DFT results

Ca3MgCdO5 in Cm / r2SCAN meta-GGA / volume: 12.8 Å³ per atom
LiSn2O3(OH)3 in Pnma / r²SCAN+rVV10 / volume: 9.3 Å³ per atom
CsCu6O8 in Cmmm / r2SCAN meta-GGA / volume: 14.7 Å³ per atom
Zn4GaAlAs2Se4 in Pmm2 / r2SCAN meta-GGA / volume: 22.8 Å³ per atom
Sc6Sn7Cl32 in P-3 / r²SCAN+rVV10 / volume: 28.0 Å³ per atom
ZnSCl2 in P1 / r2SCAN meta-GGA / volume: 29.6 Å³ per atom
NaBe4NbO7 in P63mc / r2SCAN meta-GGA / volume: 8.8 Å³ per atom
Y4Bi4Sn6RuWO28 in P1 / r²SCANh / volume: 13.1 Å³ per atom
Y5Co4Al3 in Pm / r2SCAN meta-GGA / volume: 19.7 Å³ per atom
Mg2GeSe3 in P-3m1 / r2SCAN meta-GGA / volume: 21.3 Å³ per atom
Na2Th3Ge3 in P63/mcm / r²SCAN+rVV10 / volume: 26.0 Å³ per atom
Cs2CaCdCl6 in Fm-3m / r²SCAN+rVV10 / volume: 29.6 Å³ per atom
Sr2MgCdAs2Se in P63mc / r2SCAN meta-GGA / volume: 27.1 Å³ per atom
Na2SiTeO6 in R3 / r²SCAN+rVV10 / volume: 11.2 Å³ per atom
ReB3 in R-3m / r2SCAN meta-GGA / volume: 9.1 Å³ per atom
Li2MgB4C4 in P2/c / r²SCAN+rVV10 / volume: 8.4 Å³ per atom
B2O3 in R-3c / r2SCAN meta-GGA / volume: 10.2 Å³ per atom [expt.: B2O3 (P3121): volume 9.05 Å³/atom (diffraction)]
GeSi3 in R-3m / HSE06 hybrid DFT / volume: 20.7 Å³ per atom
CoHf3Te6 in R-3 / r2SCAN meta-GGA / volume: 27.1 Å³ per atom
Na7AgSi8O8N8 in P1 / r²SCAN+rVV10 / volume: 11.5 Å³ per atom
Ca12PbO13 in I4/m / HSE06 hybrid DFT / volume: 14.1 Å³ per atom
LiMoIn26P26 in F-43m / r²SCAN+rVV10 / volume: 25.6 Å³ per atom
Ta8SeS in Cm / r2SCAN meta-GGA / volume: 18.2 Å³ per atom
α′-Ga2S3 in Cc / r2SCAN meta-GGA / volume: 22.0 Å³ per atom [expt.: volume 21.34 Å³/atom (294 K, diffraction)]
TlSbO3 in P2_13 / r2SCAN meta-GGA / volume: 14.8 Å³ per atom [expt.: TlSbO3 (P6322): volume 17.40 Å³/atom (diffraction)]
Th4TiN5 in Immm / DFT (PBEsol) / volume: 15.6 Å³ per atom
ZrSb2 in P4/nmm / r²SCAN+rVV10 / volume: 25.9 Å³ per atom [expt.: ZrSb2 (Pnnm): volume 24.13 Å³/atom (diffraction)]
BeSnN2 in Pna2_1 / r²SCAN+rVV10 / volume: 10.9 Å³ per atom
Sr4CuO6 in C2/c / r2SCAN meta-GGA / volume: 14.5 Å³ per atom
CuGa3As2Te2 in P-4m2 / r²SCAN+rVV10 / volume: 24.6 Å³ per atom
SeO3 in R-3 / r²SCAN+rVV10 / volume: 11.5 Å³ per atom [expt.: SeO3 (P-421c): volume 15.32 Å³/atom (diffraction)]
WPt8Cu in I4/mmm / r2SCAN meta-GGA / volume: 15.0 Å³ per atom